First-principles data

PBE0@PBE predicts that RbPb2I5 (I4/mcm) has a computed smallest direct gap of 3.456 eV.

PBE gives HfTiO2 (R-3m) a density of states within about 0.2 eV of the Fermi level of 0.625 states/eV per atom and a mean Fermi velocity of 4.012 10⁵ m/s.

PBE gives diamond (C) a computed smallest direct gap of 5.603 eV. Measurements on it find a smallest direct gap of 7.12 eV (diamond, single crystal, 133 K, reflectance).

r2SCANh gives PtSn3S5Se3 (Pm, no. 6) a computed band gap of 1.18 eV.

MACE-MPA-0 (machine-learned potential) gives Ge3N4 (I-43d, no. 220) (-0.75% biaxial strain in the (110) plane) an energy relative to the unstrained cell of 1.508 meV/atom and a mean in-plane stress, positive in tension of -2.751 GPa.

MACE-MPA-0 (machine-learned potential) gives Sr2ZrRuO6 (C2/m, no. 12) (+1.5% uniaxial strain along [100]) an energy relative to the unstrained cell of 1.516 meV/atom and a uniaxial stress, positive in tension of 2.416 GPa.

SevenNet-0 (machine-learned potential) predicts that Mg3CdZn2Te6 (Pm, no. 6) (remark: without LO-TO splitting) has a highest zone-center phonon of 262 cm-1.

PBE predicts that Ba2AgAuSb2 (P-6m2) (on the lattice of Ba2AgAuBi2) (remark: doubtful) has a density of states within about 0.2 eV of the Fermi level of 0.029 states/eV per atom.

HSE03 predicts that SrBaHfZrO6 (P4/mmm, no. 123) has a computed smallest direct gap of 4.939 eV.

WC predicts that HgPSe2 (R-3m, no. 166) has a density of states within about 0.2 eV of the Fermi level of 0.448 states/eV per atom and a mean Fermi velocity of 7.562 10⁵ m/s.

PBEsol predicts that Co3Cu4Pt (P3m1) (+2.4% biaxial strain in the (0001) plane) has a density of states within about 0.2 eV of the Fermi level of 0.680 states/eV per atom, a spin polarisation near the Fermi level of -50.04 %, a largest spin moment on one atom of 1.660 μB, an energy relative to the unstrained cell of 16.18 meV/atom and a mean in-plane stress, positive in tension of 8.593 GPa.

r2SCAN predicts that WMoO6 (Fm-3m, no. 225) has a lattice constant a of 7.601 Å, a density of 5.683 g/cm³ and a mean distance to the nearest neighbour of 1.897 Å.

HSEsol gives a two-dimensional structure of CuF2 a computed band gap of 4.69 eV.

LDA predicts that MnP-type NiSi (Pnma) has a volume of 11.5 Å³/atom. When it is measured, the volume is 12.10 Å³/atom (diffraction).

LDA gives HfTa3Si4 (Pmma, no. 51) (at 6 GPa) a longest distance from Hf to its first shell of neighbours of 2.962 Å and a change in volume of -3.277 %.

r2SCAN predicts that TaTi3Si4 (Pmmm) (at 1.5 GPa) has a lattice constant a of 3.568 Å, a lattice constant b of 4.349 Å, a lattice constant c of 7.544 Å, a density of 6.197 g/cm³, a mean distance to the nearest neighbour of 2.590 Å and a shortest distance from Ta to its first shell of neighbours of 2.620 Å.

PET-OMat-S (machine-learned potential) predicts that GeSiN2O (P21, no. 4) (+1.5% biaxial strain in the (100) plane) has a volume of 13.4 Å³/atom.

PBE predicts that Ba4InNbO8 (C2/m, no. 12) (at 12 GPa) has a computed smallest direct gap of 2.813 eV.

PBEsol predicts that B2 ScRu (Pm-3m, no. 221) has a density of states within about 0.2 eV of the Fermi level of 0.922 states/eV per atom and a mean Fermi velocity of 5.160 10⁵ m/s.

PET-OMAD-S (machine-learned potential) predicts that MgSnPbBr6 (P312, no. 149) (at 8 GPa) has a volume of 26.2 Å³/atom.

LDA predicts that BiNb2Ge2Sb (P4mm) (+0.8% biaxial strain in the (100) plane) has a density of states within about 0.2 eV of the Fermi level of 0.289 states/eV per atom.

PBE gives Mg4N (Pm-3m, no. 221) a density of states within about 0.2 eV of the Fermi level of 0.376 states/eV per atom, a shear modulus (Hill average) of 38.86 GPa, a Young's modulus (Hill average) of 96.50 GPa, an elastic constant C11 of 95.20 GPa, an elastic constant C12 of 45.80 GPa and an elastic constant C44 of 52.65 GPa.

PBE predicts that La3ScO6 (Cm, no. 8) has a computed band gap of 3.66 eV.

PBEsol gives CrFeCoCd (F-43m) a formation energy of 0.51 eV/atom.

PBE predicts that CuAu-ordered InGaSb2 (P-4m2, no. 115) has a lattice constant a of 4.537 Å, a lattice constant c of 6.449 Å, a density of 5.354 g/cm³ and a mean distance to the nearest neighbour of 2.753 Å.

PBEsol gives ZrSnSSe3 (P3m1, no. 156) (+1.2% biaxial strain in the (0001) plane) an electron effective mass of 0.43 m_e.

PET-OMat-S (machine-learned potential) gives GaAl2Sb3 (P3m1, no. 156) (at 1 GPa) a volume of 29.6 Å³/atom.

vdW-DF2 predicts that HfO2 (P42/nmc, no. 137) (-0.8% uniaxial strain along [100]) has a volume of 12.0 Å³/atom. In the lab, unstrained HfO2 (P21/c) shows a volume of 11.53 Å³/atom (diffraction).

SevenNet-0 (machine-learned potential) gives IrPt2PdSi4 (Pm, no. 6) a bulk modulus of 140 GPa.

SevenNet-l3i5 (machine-learned potential) gives O'3-NaNiO2 (C2/m) (-1.2% biaxial strain in the (001) plane) an energy relative to the unstrained cell of 1.856 meV/atom and a mean in-plane stress, positive in tension of -2.453 GPa.

RPBE gives CdZnSc4O8 (F-43m) (on the lattice of CdZnIn4O8) (remark: doubtful) a hole mass (harmonic mean over directions) of 0.975 m_e.

MACE-MPA-0 (machine-learned potential) predicts that Ir2NiCu3 (P-3m1, no. 164) has a formation energy of 0.07 eV/atom.